At the r²SCAN level, tetragonal BaSrNb$_2$O$_6$ [P4/mmm] (under +2.25% shear between [110] and [001]) shows an average nearest-neighbor distance ⟨d$_{NN}$⟩ of 2.196 Å, a shortest Nb–neighbor distance in the first coordination shell of 2.034 Å and a d$_{max}$ from Nb to its first coordination shell of 2.036 Å. According to HSEsol, monoclinic Sc$_2$SnSiO$_7$ [Cm] has a calculated minimum direct energy gap of 5.798 eV. According to PBEsol, tetragonal NiAl$_2$ [I4/mmm] (under +4.5% shear between [001] and [100]) has a wavenumber of the lowest-lying optical phonon at the Brillouin zone centre (negative if imaginary) of 181.2 cm-1. At the r²SCAN level, HfCo6Ge3Si3 [P-6m2] shows a volumetric mass density of 8.717 g/cm3, an average nearest-neighbor distance ⟨d$_{NN}$⟩ of 2.369 Å, an a of 4.932 Å, a c-axis lattice parameter of 7.545 Å and an average nearest-neighbor distance at the 20-coordinate Hf site of 2.961 Å. Measurements on unstrained CrTe (NiAs type, P63/mmc) find an ordered moment of 2.45 μB (for Cr). At the LDA (VWN) level, NiAs-type CrTe [P63/mmc] (+1.8% shear strain between [1-100] and [0001]) shows a DOS within ~0.2 eV of E$_F$ of 0.669 states/eV per atom, a spin polarization around the Fermi energy of 37.47 % and a maximum site-projected spin moment of 3.492 μ_B. According to GW (G0W0@PBE), tetragonal In$_2$PAs [P$\bar{4}$m2] has a calculated bandgap energy of 0.59 eV. At the HSE06 level, orthorhombic InAlAsSb [Pmm2] (under biaxial strain of -0.5% in the (001) plane) shows a calculated bandgap energy of 0.59 eV. At the PBE level, orthorhombic WMoGeSi$_3$ [Amm2] (under uniaxial strain of -1.5% in the [001] direction) (remark: doubtful) shows a DOS within ~0.2 eV of E$_F$ of 0.097 states/eV per atom. According to PET-OMat-S (machine-learned potential), orthorhombic K$_2$CuP [Cmcm] has a formation energy from the elements of -0.35 eV per atom. At the PBE+D3(BJ) level, monoclinic MgSn$_3$O$_4$ [Cm] (uniaxially strained by +2.4% along [001], zero transverse strain) (remark: without LO-TO splitting) shows a maximum zone-center phonon frequency (no LO-TO splitting) of 553 cm-1. According to WC, rhombohedral Mn$_2$Te$_3$ [R$\bar{3}$c] (under biaxial strain of +0.8% in the (0001) plane) has a magnetization M of 0.00 μB per atom. At the SCAN level, rhombohedral TaNbC$_2$ [R$\bar{3}$m] (remark: doubtful: it includes the strain energy of another functional's geometry) shows a total energy with respect to the P$\bar{3}$m1 structure of -0.97 meV atom⁻¹. Measurements on GaN (P63mc) find a highest zone-centre phonon of 692 cm⁻¹ (300 K, inelastic x-ray scattering). According to PET-OMat-S (machine-learned potential), gallium nitride (GaN) (remark: without LO-TO splitting) has a maximum zone-center phonon frequency (no LO-TO splitting) of 670 cm-1. At the LDA level, orthorhombic Pb$_2$TiSnO$_6$ [Pmm2] shows a calculated minimum direct energy gap of 2.106 eV. According to PBE, rhombohedral ScNbC$_2$ [R$\bar{3}$m] (under biaxial strain of -0.5% in the (0001) plane) has a strain perpendicular to the (0001) plane of 0.292 %. According to GW (G0W0@PBE), hexagonal SiGe [P6$_3$mc] (remark: doubtful: the step to a band edge, which was taken from another method's bands, may not hold here) has a calculated minimum direct energy gap of 0.957 eV.